Computed values

## zinc-blende gallium mononitride (F-43m, #216), -1% biaxial strain in the (110) plane
DFT (PBEsol) results
V/N: 11.2 Å³/atom
observed: unstrained GaN (P63mc): volume = 11.52 Å³/atom (diffraction)

## trigonal NiPd2In3 (P-3m1, #164), on the lattice of Pd2PtIn3
SevenNet-0 (machine-learned potential) results
lowest optical-branch frequency at the BZ center (negative for an imaginary mode): 17.22 cm⁻¹

## BaRhAsO6 (P312)
r2SCAN meta-GGA results
formation energy: -1.62 eV atom⁻¹

## SrBiBS4 (C2/m)
r2SCAN meta-GGA results
⟨ε_∞⟩: 6.133
directionally averaged long-wavelength refractive index: 2.477

## orthorhombic LuScS2BrCl (Pmm2, #25)
HSE06+D3 results
V/N: 26.5 Å³/atom

## hexagonal HfCuZn4 (P6/mmm, #191)
HSE06 hybrid DFT results
remark: doubtful: it includes the strain energy of another functional's geometry
formation energy: -0.11 eV atom⁻¹

## SrHfPt2 (Cmmm)
PET-OMat-S (machine-learned potential) results
V/N: 21.8 Å³/atom

## cubic InB3N4 (P-43m, #215)
M06-SX results
theoretical direct band gap: 5.018 eV

## monoclinic Y2ScPt6Pd3 (C2/m, #12), -0.75% biaxial strain in the (010) plane
DFT (PBEsol) results
average DOS within approximately ±0.4 eV of the Fermi level: 0.676 states/eV per atom
E_strain: 1.926 meV atom⁻¹
average in-plane stress (tensile positive): -2.536 GPa

## LaYRhGe (Amm2)
DFT (PBEsol) results
bulk modulus K: 83 GPa

## tetragonal CdSiN2 (I-42d, #122), +2.4% biaxial strain in the (001) plane, other dimensions held
SOGGA results
ε(0): 12.6

## monoclinic Na2LiO3 (Cm, #8)
DFT (PBEsol) results
remark: doubtful: the cell and its end members may not have kept one structure
LiO–NaO mixing energy (C2/m endmembers as reference): 30.27 meV atom⁻¹

## tetragonal Ta10VMo (I4/mmm, #139)
r2SCAN meta-GGA results
V/N: 17.4 Å³/atom

## monoclinic RbK2TlBr4 (P2/m, #10), +3.6% biaxial strain in the (001) plane
HSE06 hybrid DFT results
theoretical energy band gap: 4.62 eV

## cubic La3SnO (Pm-3m, #221)
DFT (PBEsol) results
average DOS within approximately ±0.2 eV of the Fermi level: 0.954 states/eV per atom
VRH shear modulus G: 39.54 GPa
Hill-averaged Young's modulus: 101.4 GPa
C11: 138.7 GPa
C12: 47.39 GPa
C44: 35.91 GPa

## monoclinic Y4InGaN6 (P2/m, #10)
HSE06 hybrid DFT results
formation energy: -1.13 eV atom⁻¹

## trigonal YCuS2 (P3m1, #156)
DFT (PBEsol) results
lowest optical-branch frequency at the BZ center (negative for an imaginary mode): 95.40 cm⁻¹
⟨ε_∞⟩: 9.111
directionally averaged long-wavelength refractive index: 3.018

## HfTi3C2N2 (I4/mmm)
mBEEF results
V/N: 10.3 Å³/atom

## orthorhombic Cr2InB2 (Cmmm, #65), +1.5% uniaxial strain along [010]
HSE06 hybrid DFT results
average DOS within approximately ±0.2 eV of the Fermi level: 0.496 states/eV per atom
E_strain: 1.527 meV atom⁻¹
uniaxial normal stress (compression negative): 3.126 GPa

## zinc-blende cobalt mononitride, at 3 GPa
HISS results
remark: without LO-TO splitting
ω_max(Γ): 704 cm⁻¹

## CoCu4Sn (F-43m)
r2SCAN meta-GGA results
remark: not the ground state; without LO-TO splitting
ω_max(Γ): 344 cm⁻¹

## tetragonal LaIr2Al2 (I4/mmm, #139)
r2SCAN meta-GGA results
V/N: 19.1 Å³/atom

## monoclinic TaNb (P2_1/m, #11)
PBEsol+DMFT results
max. long-lived d moment (PM state): 0.136 Bohr magnetons
max. instantaneous d moment: 1.735 Bohr magnetons
mass enhancement m*/m: 1.054

## tetragonal Ta2CoRu5 (I4/mmm, #139)
OFR2 results
V/N: 14.0 Å³/atom